Computed values

compound	symmetry	system	functional	remark	result	expt.
tetragonal neodymium tetraboride (NdB₄)	P4/mbm	-	AM05	-	volume 11 Å³ per atom	volume 10.56 Å³/atom (diffraction)
cubic aluminum (Al)	Fm3̄m	-	HSE06	-	volume 16 Å³ per atom	volume 16.41 Å³/atom (diffraction)
2-MnP4	P-1	-	SCAN	-	calculated energy gap 0.7 eV	MnP4 (monoclinic 8-layer (8L), C2/c): band gap 0.28 eV (single crystal, thermal gap, twice the resistivity activation energy, resistivity vs temperature)
cubic barium fluoride	-	-	revTPSS	-	volume 20 Å³ per atom	volume 19.86 Å³/atom (diffraction)
monoclinic lanthanum calcium oxyborate (Ca₄LaO(BO₃)₃)	Cm	-	vdW-DF2	-	shear modulus (isotropic average) 39.9 GPa; polycrystalline elastic modulus E 105 GPa; polycrystalline Poisson's ratio ν 0.311; C11 149 GPa; C12 59.5 GPa; C13 73.7 GPa	-
wurtzite gallium nitride	P6₃mc	-	SCAN	-	a 3.184 Å; lattice parameter c 5.183 Å	a = 3.19, c = 5.19 Å (wurtzite, 300 K)
monoclinic lithium trihydrogen selenite (Li(H₂SeO₃)(HSeO₃))	Pc	-	RPBE	it relaxed far from the starting structure	calculated minimum vertical gap between the valence and conduction bands 4.52 eV	optical gap 4.9 eV (single crystal, 293 K, optical absorption edge)
CsLu7S11	Cmce	on the r2SCAN+rVV10 structure	HSE06	-	calculated minimum vertical gap between the valence and conduction bands 2.87 eV	-
diamond (carbon)	-	-	r²SCAN+D3	without LO-TO splitting	highest Γ-point phonon frequency 1332 cm⁻¹	highest zone-centre phonon 1332 cm⁻¹ (diamond, single crystal, T2g, Raman)
spinel mercury chromium sulfide	-	-	r²SCAN	-	a 10.307 Å	a = 10.206 Å (spinel)
delafossite cuprous ferrite	-	-	B3LYP	-	volume 12 Å³ per atom	volume 11.41 Å³/atom (diffraction)
orthorhombic CuSe₃Br	Pmna	-	rVV10	-	bulk elastic modulus 24 GPa	-
orthorhombic Sr₂SnS₃F₂	Pnma	-	r²SCAN, corrected for spin-orbit coupling	-	ΔEf -2.4 eV per atom	-
orthorhombic perovskite neodymium scandate	-	-	rVV10	-	bulk elastic modulus 162 GPa	-
PbBrF	P4/nmm	-	MS2, Reuss's bound, as under hydrostatic pressure	-	bulk elastic modulus 30 GPa	-
γ-silver tungstate	Fd3̄m	-	PBE+D3	D3 may have made this false	ΔEf -1.2 eV per atom	Ag2WO4 (phase not stated): formation enthalpy -221.2 kcal/mol (298 K)
cubic strontium germanate (SrGeO₃)	Pm3̄m	-	vdW-DF3-opt2	-	volume 11 Å³ per atom	SrGeO3 (C2/c): volume 15.91 Å³/atom (293 K, diffraction)
cubic perovskite potassium manganese fluoride	-	-	PBE0	in its own antiferromagnetic order	magnetic moment per atom 0.0 μB/atom	-
cadmium chromium sulfide thiospinel	-	-	revPBE+D3	D3 may have made this false	calculated energy gap 0.5 eV	optical gap 1.6 eV (spinel, 298 K)
monoclinic Bi₄O₃(BO₃)₂	P2₁/c	-	r²SCAN	-	low-frequency dielectric constant 48	-
orthoferrite SmFeO₃	-	-	r²SCAN0	in its own antiferromagnetic order; 4f moments left out	magnetic moment per atom 0.0 μB/atom	saturation moment per atom 0.0082 μB (orthoferrite, in a saturating field, weak ferromagnetic moment of canted antiferromagnet)
CeTe3	Cmcm	-	revTPSS	-	volume 31 Å³ per atom	CeTe3 (Ama2): volume 31.13 Å³/atom (diffraction)
tetragonal magnesium fluoride	-	-	revPBE	-	C33 175 GPa; C44 47.7 GPa; C66 77.3 GPa	C33 201 GPa (single crystal), C44 56.5 GPa (single crystal), C66 95.5 GPa (tetragonal, single crystal, 298 K)
CaCu5-type lanthanum pentanickel	-	-	r²SCAN	-	spin moment per Ni atom 0.49 Bohr magnetons	-